Computed values

We ran r²SCAN+D4 on a sheet of Sb4S3SeTe2 [Pm] (1 layer) (remark: doubtful) and found that its ionization potential is 5.31 eV. We ran RPBE on RuCoAl2 [P21] (remark: doubtful: it includes the strain energy of another functional's geometry) and found that its formation energy is -0.40 eV per atom. We ran DFT (PBEsol) on CoCuSi2 [Pmc21] and found that its lattice constant a is 3.364 Å, its lattice constant b is 5.621 Å and its lattice constant c is 5.141 Å. When B1 lutetium monosulfide (001) (15.9 Å film) is calculated with DFT (PBEsol), the work function is 2.56 eV. When the (0001) surface of hcp Co [P63/mmc] (5.9 Å film) is calculated with SevenNet-l3i5 (machine-learned potential), the surface energy is 2.08 J/m². Experimentally, Co (β (HCP), P63/mmc) has a mean surface energy of 2.1 J/m². We ran MACE-MPA-0 (machine-learned potential) on the neutral molybdenum vacancy in W<sub>3</sub>MoS<sub>7</sub>Se [P3m1] (48-atom cell, from the pure elements) (remark: doubtful: it includes the strain energy of another functional's geometry) and found that its formation energy is 5.23 eV. When the (010) surface of FeNiB2 [Pmc21] (7.8 Å film) is calculated with DFT (PBE) (remark: doubtful: it includes the strain energy of another functional's geometry), the surface energy is 2.73 J/m². When ordered Sc<sub>0.5</sub>In<sub>0.5</sub>N (110) [P4/mmm] (9.1 Å film) is calculated with DFT (PBEsol), the ionization potential is 3.90 eV. When a 2D sheet of 4H-niobium diselenide [P-6m2] (1 layer) is calculated with DFT-LDA, the work function is 5.77 eV. Measurements on NbSe2 (P63/mmc) find a work function of 5.9 eV. We ran DFT-LDA on Pb substituting for In in Al3In [I4/mmm] (1 in 9) (remark: doubtful) and found that its density of states within about 0.4 eV of the Fermi level is 0.392 states/eV per atom. We ran DFT (PBEsol) on the (11-20) surface of CdZnSeTe [P3m1] (4.3 Å film) and found that its mean distance to the nearest neighbour is 2.479 Å, its distance between the film's outermost nuclei is 3.061 Å and its shortest distance between two atoms is 2.372 Å. When a substitutional lead impurity at the indium site in InGa<sub>2</sub>AlO<sub>6</sub> [R3] (1 in 4) is calculated with DFT (PBE), the net spin moment of the cell is 0.926 μB and the largest spin moment on one atom is 0.230 μB. When Al<sub>2</sub>B<sub>4</sub>P<sub>3</sub>N<sub>3</sub> [C2] is calculated with DFT (PBE) (remark: doubtful), the density of states within about 0.4 eV of the Fermi level is 0.188 states/eV per atom. When rock-salt germanium carbide (001) (10.9 Å film) is calculated with DFT (PBEsol), the surface energy is 0.84 J/m². When FeSi-type ruthenium monosilicide (001) [P2<sub>1</sub>3] (4.7 Å film) is calculated with DFT (PBE), the work function is 4.57 eV. We ran DFT (PBEsol) on a film, in (110) orientation, of WGeSi (about 12 Å thick, with Pt for the outermost Ge) and found that its work function is 5.07 eV. We ran r²SCAN+rVV10 on the (111) surface of Cr [Im-3m] (7.3 Å film) and found that its density of states within about 0.2 eV of the Fermi level is 0.850 states/eV per atom. We ran SevenNet-0 (machine-learned potential) on the neutral oxygen vacancy (3-fold site) in Hf<sub>2</sub>ZrTiO<sub>8</sub> [I-42m] (24-atom cell, from the pure elements) and found that its formation energy is 6.16 eV. We ran DFT (PBE) on the (100) surface of NiCuAl [Imm2] (4.1 Å film) and found that its work function is 4.39 eV. When a sheet of HfSSe [P3m1] (1 layer) is calculated with r²SCAN+rVV10, the cleavage energy is 0.29 J/m². We ran HSE06 hybrid DFT on CsCl-type rubidium bromide (110) [Pm-3m] (8.6 Å film) and found that its ionization potential is 5.93 eV. When a neutral As-on-Se antisite in GeAlAsSe [P4/mmm] (32-atom cell, from the pure elements) is calculated with DFT-LDA (remark: doubtful: it includes the strain energy of another functional's geometry), the formation energy is 0.73 eV. When CoNiSi<sub>4</sub> [R-3m] is calculated with DFT (PBEsol), the formation energy is -0.54 eV per atom. We ran MS2 on Ge<sub>5</sub>Si [P3m1] and found that its theoretical widest gap near the Fermi level is 0.336 eV and its theoretical gap between filled and empty levels is 0.336 eV. We ran DFT (PBEsol) on MnCo2Pd3Ni6 [Pm] and found that its volume is 11.8 Å³ per atom. When the (001) surface of rock-salt ScS [Fm-3m] (7.7 Å film) is calculated with DFT (PBEsol), the work function is 2.93 eV. When In substituting for Mo (site 1 of 4) in Mo4S5Se3 [P3m1] (1 in 12) is calculated with PET-OMat-S+D3(BJ) (machine-learned potential), the substitution energy is 4.28 eV. We ran rVV10 on a 2D sheet of Sc<sub>2</sub>Se<sub>2</sub>Te [R-3m] (2 layers) and found that its mean distance to the nearest neighbour is 2.725 Å, its height between the outermost atoms is 16.20 Å and its mean spacing of the layers is 9.652 Å. When W<sub>4</sub>Cr [R-3m] is calculated with PET-OMat-S (machine-learned potential), the shear modulus (Hill average) is 126.9 GPa, the Young's modulus (Hill average) is 329.9 GPa, the elastic constant C11 is 443.4 GPa, the elastic constant C12 is 190.0 GPa, the elastic constant C13 is 191.5 GPa and the elastic constant C33 is 442.6 GPa. When Cu<sub>2</sub>InAlO<sub>4</sub> [C2/m] is calculated with SevenNet-0 (machine-learned potential), the lowest optical phonon at the zone centre (negative if imaginary) is 99.43 cm⁻¹. We ran MACE-MPA-0 (machine-learned potential) on BaSr<sub>2</sub>Ti<sub>2</sub>SnO<sub>9</sub> [P3m1] and found that its volume is 13.0 Å³ per atom. When a 2D sheet of 1T-vanadium ditelluride [P-3m1] (4 layers) is calculated with PBE+D3(BJ), the net magnetic moment is 0.23 μB per atom.